## SnAuNa₂ in F-43m, cubic
PET-OMAD-S (machine-learned potential) results
formation energy: -0.3 eV per atom

## perovskite-type Rh₃LaB
vdW-DF results
volume: 16 Å³ per atom
expt.: volume 15.27 Å³/atom (diffraction)

## ordered In₀.₅Al₀.₅P in P-4m2, tetragonal, -3.6% uniaxial strain along [100]
PBEsol results
lattice constant c: 5.771 Å
density: 3.782 g/cm³
mean distance to the nearest neighbour: 2.403 Å
shortest distance from In to its first shell of neighbours: 2.511 Å
longest distance from In to its first shell of neighbours: 2.522 Å
mean transverse strain: 0.991 %

## rock-salt KBr in Fm-3m
PBE+D3 results
mean electron effective mass: 0.39 electron masses
expt.: electron mass 0.7 m_e (polaron mass, cyclotron resonance)

## rock-salt BaS in Fm-3m, cubic
PBE results
computed smallest direct gap: 2.349 eV
expt.: smallest direct gap 3.94 eV (NaCl structure, 2 K, at X)

## LiBGeSe₄ in I-4, tetragonal
PBEsol results
elastic constant C33: 49.37 GPa
elastic constant C44: 26.47 GPa
Poisson's ratio (Hill average): 0.288
longitudinal speed of sound in a polycrystal: 3.653 km/s
transverse speed of sound in a polycrystal: 1.992 km/s
elastic Debye temperature: 235.6 K

## HfRhCoAl in P4mm
PBEsol results
volume: 14 Å³ per atom

## NbAs in P-6m2, hexagonal
LDA results
elastic Debye temperature: 471.0 K
expt.: NbAs (Weyl semimetal phase, I41md): Debye temperature 450 K (single crystal, calorimetric, thermal relaxation calorimetry)

## HgNaF₂ in R-3m, rhombohedral
SevenNet-l3i5 (machine-learned potential) results
remark: doubtful: it relaxed to a cell whose proportions differ from the given one's by over 8%
lowest optical phonon at the zone centre (negative if imaginary): -34.44 cm⁻¹

## bcc K
r²SCAN+rVV10 results
computed band gap: 0.0 eV
expt.: band gap 0 eV (bcc, a metal, no gap)

## Li3Au in Fm-3m, -3% uniaxial strain along [001]
r2SCAN results
uniaxial stress, positive in tension: -0.259 GPa

## wurtzite ZnO in P63mc, +1% uniaxial strain along [0001]
LDA+U results
energy relative to the unstrained cell: 0.416 meV/atom

## LaKS₂ in R-3m, rhombohedral
PBEsol results
remark: without LO-TO splitting
highest zone-center phonon frequency: 239 cm⁻¹

## VLuS₄ in I4₁/amd, tetragonal
PBEsol results
remark: without LO-TO splitting
highest zone-center phonon frequency: 518 cm⁻¹

## Be in P6₃/mmc, hexagonal
PBEsol results
bulk modulus: 125 GPa
expt.: bulk modulus 115 GPa (hcp, powder, 300 K, X-ray diffraction under compression)

## Mg2TiSnO6 in R3
PBEsol results
static dielectric constant: 15

## tetragonal PtS, +1.5% uniaxial strain along [001]
GFN1-xTB (tight binding) results
remark: doubtful: it relaxed to a cell whose proportions differ from the given one's by over 8%
volume: 19 Å³ per atom
expt.: unstrained PtS (P42/mmc): volume 18.36 Å³/atom (diffraction)

## ordered Cd₀.₅Zn₀.₅S₀.₅Se₀.₅ in R3m, rhombohedral
PW91 results
volume: 25 Å³ per atom

## AlNi in R-3m, rhombohedral
PBEsol results
remark: doubtful
mean Fermi velocity: 4.140 10⁵ m/s

## CdCl2-type CdBr₂ in R-3m, rhombohedral, +2.4% biaxial strain in the (0001) plane, other dimensions held
rev-vdW-DF2 results
energy relative to the unstrained cell: 5.593 meV/atom
mean in-plane stress, positive in tension: 1.434 GPa

## NbZrC₂ in P4/mmm, tetragonal
r2SCAN results
density of states within about 0.4 eV of the Fermi level: 0.282 states/eV per atom

## ordered Ge₀.₇₅Si₀.₂₅ in P-4m2, tetragonal
PBEsol results
remark: without LO-TO splitting
highest zone-center phonon frequency: 392 cm⁻¹

## 3R-InAgO₂, +1.5% biaxial strain in the (0001) plane
PBEsol results
lattice constant a: 3.324 Å
lattice constant c: 18.67 Å
density: 7.101 g/cm³
mean distance to the nearest neighbour: 2.095 Å
shortest distance from O to its first shell of neighbours: 2.064 Å
longest distance from O to its first shell of neighbours: 2.187 Å
expt.: unstrained InAgO2 (3-layer polytype, R-3m): a = 3.276, c = 18.875 Å (powder X-ray diffraction)

## Mo₂WNb in Cmmm, orthorhombic
PBEsol results
resistivity at 300 K: 5 μΩ cm